Simulation summary

With DFT-r2SCAN, we obtain for EuTcH8 (P4/nnc) a volume of 8.6 Å³/atom. With DFT-r2SCAN, we obtain for Mg4CdPbBi2 (R3m) a volume of 27.8 Å³/atom. Experimentally, SrSiO3 (C2/c) has a volume of 14.87 Å³/atom (293 K, diffraction). Calculations on delta′-strontium metasilicate (P21/c) with DFT-r2SCAN yield a volume of 13.7 Å³/atom. Experiment gives Pb3(PO4)2 (C2/c) a volume of 13.90 Å³/atom (298 K, diffraction). With r2SCANh, we obtain for monoclinic Pb3(PO4)2 (C2/c) a volume of 14.3 Å³/atom. With DFT-r2SCAN, we obtain for HfCoH6 (F-43m) a volume of 7.3 Å³/atom. Calculations on LuCuSe2 (P21/c) with r2SCAN+rVV10 yield a volume of 20.0 Å³/atom. Calculations on K2PtCl3F (Amm2) with DFT-r2SCAN yield a volume of 25.5 Å³/atom. Experimentally, MgTe (P63mc) has a volume of 33.00 Å³/atom (diffraction). With r2SCAN+rVV10, we obtain for MgTe (P42/mnm) a volume of 34.8 Å³/atom.